Compound  Symmetry  System  experiment  Theory  Remark  Ionization potential (IP) [eV]
In2AsSb  P3m1  (11-20) surface, 6.7 Å film  -  GGA-PBEsol  -  5.01
Ga6TeS2Se3  -  two-dimensional structure  -  GGA-PBEsol  -  5.79
C  -  O_C defect in a sheet, 1 out of 32  -  HSE03  -  4.17
monoclinic HfO2  P21/c  (001) surface plane, 10.3-Å-thick slab  -  GGA-PBEsol  -  7.12
PbBrI  R3m  two-dimensional structure, thickness 1 layer  -  HSE06@PBE  doubtful  7.07
β-GaS  P63/mmc  two-dimensional structure, thickness 1 layer  GaS (P63/mmc): ionisation energy 6.5 eV (ultraviolet photoemission in ultrahigh vacuum)  r²SCAN+D3(BJ)  -  6.47
wurtzite AlN  -  (10-10) surface plane, 16.2-Å-thick slab  AlN (P63mc): ionisation energy 9.5 eV (air-exposed epitaxial film, unchanged after sputter and anneal, synchrotron ARUPS)  GGA-PBEsol  -  5.73
ScGaO3  R-3  (11-20) surface plane, 5.2-Å-thick slab  -  DFT-LDA  -  6.90
SnSi2Ge3  Imm2  (010) surface, 6.1 Å film, hydrogen-capped  -  GGA-PBEsol  -  4.27
In3Al2As4Sb  R3m  (11-20) surface plane, 8.6-Å-thick slab  -  PBE+D3  -  4.85
orthorhombic GeS  Pnma  sheet, 2 layers  GeS (orthorhombic layered, Pnma): ionisation energy 5.74 eV (XPS)  PBE0@PBE  -  5.60
ZnSnO3  C2/m  (100) surface, 12.6 Å film  -  PBE+D3  -  6.12
alpha-GeSe  Pnma  sheet, 1 layer  GeSe (orthorhombic (GeS-type, Pnma)): ionisation energy 5.47 eV (photoemission)  DFT-LDA  -  4.38
In2NAs  R3m  (11-20) surface plane, 3.9-Å-thick slab  -  GGA-PBEsol  -  5.26
rock-salt KCl  -  (001) surface plane, 12.5-Å-thick slab  KCl (Fm-3m): ionisation energy 8.6 eV (slow-electron absorption)  r²SCAN  -  6.55
2H-SnS2  P-3m1  sheet, 4 layers  SnS2 (P-3m1): ionisation energy 6.44 eV (single crystal, 300 K, slight surface contamination, possible band bending, XPS)  PBE0@PBE  -  7.56